First-principles data

| Formula | Symmetry | Case | measured | Functional | Remark | Result |
|---|---|---|---|---|---|---|
| body-centered cubic Na | - | -1% biaxial strain in the (110) plane | unstrained Na (bcc, Im-3m): band gap 0 eV (a metal, no gap) | PBEsol | - | computed band-gap energy 0.00 eV |
| CdMgS2 | R3m | - | - | PBE | - | computed min. direct gap 1.855 eV |
| Zn2SeTe | No. 115 | +1% uniaxial strain along [001] | unstrained ZnSe0.5Te0.5 (alloy, F-43m): band gap 2.3 eV | PBE0 | - | computed min. direct gap 2.373 eV |
| zinc-blende GaAs | - | -1.5% biaxial strain in the (111) plane | unstrained GaAs (F-43m): band gap 1.4 eV (300 K) | WC | - | computed band-gap energy 0.46 eV |
| AlB2N3 | No. 119 | +1.6% biaxial strain in the (001) plane | - | PBEsol on HSE06 bands + spin-orbit coupling | - | direction-averaged μe at 300 K 627.0 cm²/(V s); electron mobility (strain-plane average, 300 K) 722.2 cm²/(V s); hole mobility at 300 K averaged over x, y and z 62.83 cm²/(V s); average hole drift mobility in the plane of strain at 300 K 64.74 cm²/(V s); p-type carrier mobility at 300 K, perpendicular to the plane of applied strain 58.99 cm²/(V s) |
| NiCuSn | No. 156 | - | - | LDA | - | D(E) averaged from about 0.2 eV below to about 0.2 eV above EF 0.540 states/eV per atom; mean Fermi speed 5.846 10⁵ m/s |
| GaAlP2 | No. 115 | - | - | PET-OMAD-S (machine-learned potential) | - | formation energy -0.48 eV atom⁻¹ |
| Y2C | R-3m | +4.5% biaxial strain in the (0001) plane, other dimensions held | unstrained Y2C (R-3m): resistivity 217 μΩ cm (polycrystal, 300 K) | PBEsol | - | ab-plane electron-phonon resistivity at 300 K 58.69 μΩ·cm; phonon resistivity ρph parallel to c at T = 300 K 211.3 μΩ·cm; λ 0.310; electron mean free path λ (300 K) 2.898 nm |
| hcp Mg | P63/mmc | +3% biaxial strain in the (0001) plane, other dimensions held | - | PBEsol | doubtful | strain energy 10.69 meV per atom |
| Al3PSb2 | No. 119 | - | - | r2SCAN | doubtful: it includes the strain energy of another functional's geometry | formation energy -0.37 eV atom⁻¹ |
| rock-salt ZrC | No. 225 | +1.12% shear strain between [110] and [001] | - | LDA | - | D(E) averaged from about 0.2 eV below to about 0.2 eV above EF 0.151 states/eV per atom; mean Fermi speed 5.502 10⁵ m/s; strain energy 0.807 meV per atom; shear stress component 1.798 GPa |
| TaTiC | No. 156 | - | - | r2SCAN | - | D(E) averaged from about 0.2 eV below to about 0.2 eV above EF 0.892 states/eV per atom; mean Fermi speed 2.884 10⁵ m/s; ħω_p (directional average) 4.411 eV; in-plane Drude plasma frequency 4.321 eV; Drude plasma energy ħω_p along the c axis 4.587 eV; orientationally averaged ρλ figure of merit 8.354 10⁻¹⁶ Ω m² |
| InBN2 | No. 115 | - | - | PET-OMat-S (machine-learned potential) | - | formation energy 0.01 eV atom⁻¹ |
| GeSi3 | No. 115 | +4.5% shear strain between [110] and [001] | - | LDA | - | strain energy 9.508 meV per atom; shear stress component 3.254 GPa |
| TiSi3C4 | No. 115 | -1% biaxial strain in the (001) plane | - | GFN1-xTB (tight binding) | - | volume per atom 11.2 Å3/atom |
| TiIn3N4 | No. 221 | - | - | PBEsol | doubtful: the cell and its end members may not have kept one structure | mixing energy relative to TiN and InN in the Fm-3m structure 243.7 meV per atom |